[AM05] CuLi2NaO2 in I4mm: volume = 11.9 Å³/atom
[PET-MAD-S 1.6 (machine-learned potential)] ZrHf4CN4 in R3m, biaxial ε_∥ = -2%, (0001) plane: volume = 11.6 Å³/atom
[PBEsol] NiAs-type CrSb in P63/mmc, AFM, alternating (10-10) planes: volume = 19.4 Å³/atom [observed: CrSb (P63/mmc): volume = 19.88 Å³/atom (diffraction)]
[PBE] ZrHfC2 in P4/mmm, ε_[001] = +0.5%, uniaxial: volume = 12.9 Å³/atom
[LDA] rock-salt NaBr: volume = 24.3 Å³/atom [observed: volume = 26.64 Å³/atom (diffraction)]
[vdW-DF2] Li3LaBa2O7 in Pmmm: volume = 14.9 Å³/atom
[r2SCAN] VNb3N4 in R-3m: volume = 10.2 Å³/atom
[PET-OMat-S (machine-learned potential)] Fe2BaAs2 in I4/mmm, external pressure of 20 GPa: volume = 16.4 Å³/atom [observed: Fe2BaAs2 (Fmmm) at ambient pressure: volume = 20.28 Å³/atom (100 K, diffraction)]